Computed values

At the PET-OMAD-S (machine-learned potential) level, In$_{2}$GaAl$_{2}$P$_{5}$ (space group Cm) (remark: without LO-TO splitting) shows a highest-frequency Γ mode without LO–TO splitting of 422 1/cm.
According to GFN1-xTB (tight binding), a neutral vacancy on the Se sublattice (site 2 of 4) in WSSe (space group Pm) (24 atoms per supercell) (remark: doubtful: it relaxed to a cell whose proportions differ from the given one's by over 8%) has a theoretical widest DOS gap near the Fermi level E$_{F}$ of 0.209 eV and a theoretical occupied-unoccupied gap of 0.209 eV. Measurements on WSSe (P3m1) find an optical gap of 1.84 eV (film, 1 layer, photoluminescence band centre).